1. VF5 (space group Pnma): r2SCAN+rVV10 volume per atom 13 Å³ per atom; vs measured: volume = 14.16 Å³/atom (diffraction)
2. Nb2BN (space group Cmcm): r2SCAN meta-GGA volume per atom 11 Å³ per atom